Sn3GeO8 in Pmmm; r²SCAN+rVV10; hole mass (harmonic mean over directions) 1.562 m_e
ZrTiNbN3 in P3m1; GGA-PBEsol; volume 10.5 Å³/atom
monoclinic InSe; HSE06@PBE; calculated band gap 1.55 eV; vs experimental value: InSe (phase not stated): band gap 1.32 eV (0 K)
C15 SrPd2; GGA-PBE (remark: without LO-TO splitting); highest zone-center phonon frequency 202 cm-1
LaYPt4Ga4 in P4mm, under 16 GPa pressure; GGA-PBEsol; lattice constant a 4.015 Å; lattice constant c 10.45 Å; density 12.69 g/cm³; mean distance to the nearest neighbour 2.541 Å; shortest distance from Pt to its first shell of neighbours 2.335 Å; longest distance from Pt to its first shell of neighbours 2.482 Å
Cr4ZrMo3N8 in Cm; GGA-PBEsol; volume 9.1 Å³/atom
BeCdSSe in R3m; GLLB-SC; mean electron effective mass 0.22 m_e
h-MgO in P63/mmc, under 12 GPa pressure; GGA-PBEsol; volume 10.2 Å³/atom; vs experimental value: MgO (Fm-3m) at ambient pressure: volume 9.44 Å³/atom (diffraction)
ordered In0.5Al0.5 in Pm-3m, lattice parameters set to InSn values; GGA-PBEsol; mean distance to the nearest neighbour 3.229 Å; mean distance from the Al site to its 8 nearest neighbours 3.229 Å
VW4Si10 in I4/mmm, +2% equibiaxial strain in (100); PET-OMAD-S (machine-learned potential); volume 13.6 Å³/atom
L11 NiCu in R-3m, -1.2% biaxial strain in the (0001) plane; MACE-MPA-0 (machine-learned potential); volume 11.2 Å³/atom
rock-salt LiBr in Fm-3m, at 6 GPa; PW91; volume 17.8 Å³/atom; vs experimental value: LiBr (Fm-3m) at ambient pressure: volume 20.81 Å³/atom (diffraction)
PbHgSeTe in P3m1; r²SCAN; lowest optical phonon at the zone centre (negative if imaginary) 11.73 cm⁻¹
R-Nb2O5 in C2/m, +1% equibiaxial strain in (001); LDA; volume 13.8 Å³/atom; vs experimental value: unstrained Nb2O5 (C2/m): volume 14.64 Å³/atom (diffraction)
B2 ScIr; HSEsol; calculated band gap 0.00 eV
KAsO2 in Pbcm, -2% equibiaxial strain in (100); GGA-PBEsol; energy relative to the unstrained cell 4.653 meV/atom; mean in-plane stress, positive in tension -1.945 GPa
M'-YTaO4 in P2/c, +2.4% biaxial strain in the (001) plane; GGA-PBEsol; longest distance from Y to its first shell of neighbours 2.621 Å; strain normal to the (001) plane -1.552 %
KMgF3 fluoroperovskite, -1% equibiaxial strain in (110); HSE06@PBE; calculated band gap 9.28 eV
ordered In0.5Al0.5Sb in Cm; GGA-PBE; mean distance from the Al site to its 5 nearest neighbours 2.887 Å
Ta2W3 in Fmmm, -1% [100] uniaxial strain; GGA-PBEsol; density of states within about 0.2 eV of the Fermi level 0.545 states/eV per atom; energy relative to the unstrained cell 1.531 meV/atom; uniaxial stress, positive in tension -3.359 GPa
ordered Ge2.5Si0.5N4 in F-43m, +3% [111] uniaxial strain; GGA-PBEsol; calculated smallest direct gap 1.733 eV
Pb2ZrTiO6 in R3m, -1% biaxial strain in the (0001) plane; r²SCAN; hole mass (harmonic mean over directions) 0.653 m_e; energy relative to the unstrained cell 2.568 meV/atom; mean in-plane stress, positive in tension -3.077 GPa
ordered Hg0.5Zn0.5S0.5Se0.5 in P3m1; PET-MAD-S 1.6 (machine-learned potential); volume 24.4 Å³/atom
NiS in P4/nmm; PBE+D3(BJ); formation energy -0.36 eV/atom; vs experimental value: NiS (millerite, R3m): formation enthalpy -84.9 kJ/mol (298 K)
ScYN2 in P2/m; PET-OMAD-S (machine-learned potential); shear modulus (Hill average) 136.5 GPa; Young's modulus (Hill average) 325.9 GPa; Poisson's ratio (Hill average) 0.194; longitudinal speed of sound in a polycrystal 8.252 km/s; transverse speed of sound in a polycrystal 5.085 km/s; elastic Debye temperature 715.3 K
Co3Ge2 in P-6m2; LDA; density of states within about 0.2 eV of the Fermi level 1.049 states/eV per atom; spin polarisation near the Fermi level -32.60 %; largest spin moment on one atom 0.611 μB
CaGa4O7 in C2/c, +1% equibiaxial strain in (001); PBE+D3; calculated smallest direct gap 2.417 eV
TiWO5 in Pmn21, -1% equibiaxial strain in (001); GGA-PBE; volume 13.4 Å³/atom
calcite-type InBO3, -0.5% equibiaxial strain in (0001); GGA-PBE; volume 11.0 Å³/atom; vs experimental value: unstrained InBO3 (R-3c): volume 10.36 Å³/atom (296 K, diffraction)
NbCrN2 in P4/mmm, -1.5% [100] uniaxial strain; PET-OMat-S (machine-learned potential); energy relative to the unstrained cell 1.761 meV/atom; uniaxial stress, positive in tension -3.738 GPa
V5B2Si in I4/mcm, +1.2% [100] uniaxial strain; WC; density of states within about 0.4 eV of the Fermi level 0.484 states/eV per atom
PbSnO3 in P4mm; HSE06; calculated band gap 2.50 eV; vs experimental value: PbSnO3 (Fd-3m): band gap 2.8 eV (powder, UV-vis diffuse reflectance)